{"compound": "Be2PO3N", "space_group": "P21/m", "system": "temperature: 300", "method": "r2SCAN", "lattice thermal conductivity along c at 300 K by the Boltzmann equation in r2SCAN [W/(m K)]": 27.24}
{"compound": "Mg4SnW2O12", "space_group": "R-3", "system": "temperature: 300", "method": "r2SCAN", "lattice thermal conductivity along c at 300 K by the Boltzmann equation in r2SCAN [W/(m K)]": 7.23}
{"compound": "CaMg2P2", "space_group": "P-3m1", "system": "temperature: 300", "method": "r2SCAN", "lattice thermal conductivity along c at 300 K by the Boltzmann equation in r2SCAN [W/(m K)]": 7.74}
{"compound": "ordered Sn0.375Ge0.5Si0.125", "space_group": "P-43m", "system": "temperature: 300", "method": "r²SCAN+rVV10", "lattice thermal conductivity along c at 300 K by the Boltzmann equation in r2SCAN [W/(m K)]": 26.42}
{"compound": "zinc blende LiF", "system": "temperature: 300, grain: 20", "method": "r²SCAN+rVV10", "lattice thermal conductivity along c at 300 K by the Boltzmann equation in r2SCAN [W/(m K)]": 36.45, "experiment": "LiF (Fm-3m): thermal conductivity 14.2 W/(m K) (295 K, experimental value quoted from Sirdeshmukh's Alkali Halides handbook)"}
{"compound": "zinc blende MgSe", "space_group": "F-43m", "system": "temperature: 300", "method": "r2SCAN", "lattice thermal conductivity along c at 300 K by the Boltzmann equation in r2SCAN [W/(m K)]": 26.93}
{"compound": "PbThMo10Re2Se6S10", "space_group": "P-1", "system": "temperature: 300", "method": "r2SCAN", "lattice thermal conductivity along c at 300 K by the Boltzmann equation in r2SCAN [W/(m K)]": 0.58}
{"compound": "ZnGa2SiN4", "space_group": "I-42m", "system": "temperature: 300, grain: 20", "method": "r2SCAN", "lattice thermal conductivity along c at 300 K by the Boltzmann equation in r2SCAN [W/(m K)]": 73.66}
{"compound": "CsSn3Sb3", "space_group": "Pnma", "system": "temperature: 300", "method": "r2SCAN", "lattice thermal conductivity along c at 300 K by the Boltzmann equation in r2SCAN [W/(m K)]": 0.20}
{"compound": "ZrW2N4", "space_group": "Cc", "system": "temperature: 300", "method": "r2SCAN", "lattice thermal conductivity along c at 300 K by the Boltzmann equation in r2SCAN [W/(m K)]": 34.59}
{"compound": "CuZnAuSiTe4", "space_group": "I-4", "system": "temperature: 300", "method": "r²SCAN+rVV10", "lattice thermal conductivity along c at 300 K by the Boltzmann equation in r2SCAN [W/(m K)]": 0.80}
{"compound": "Al2Nb6O11", "space_group": "P-3m1", "system": "temperature: 300, grain: 50", "method": "r2SCAN", "lattice thermal conductivity along c at 300 K by the Boltzmann equation in r2SCAN [W/(m K)]": 17.78, "share of the lattice thermal conductivity in r2SCAN at 300 K that is left in grains of 50 nm [%]": 29}
{"compound": "Ba2HgS3", "space_group": "Pnma", "system": "temperature: 300", "method": "r2SCAN", "lattice thermal conductivity along c at 300 K by the Boltzmann equation in r2SCAN [W/(m K)]": 0.88}
{"compound": "Cd4Se3S", "space_group": "P-43m", "system": "temperature: 300", "method": "r2SCAN", "lattice thermal conductivity along c at 300 K by the Boltzmann equation in r2SCAN [W/(m K)]": 7.21}
{"compound": "AuZn2InSb8", "space_group": "P21", "system": "temperature: 300", "method": "r2SCAN", "lattice thermal conductivity along c at 300 K by the Boltzmann equation in r2SCAN [W/(m K)]": 2.68}
{"compound": "LiAl3P2S2", "space_group": "P-4m2", "system": "temperature: 300", "method": "r2SCAN", "lattice thermal conductivity along c at 300 K by the Boltzmann equation in r2SCAN [W/(m K)]": 16.82}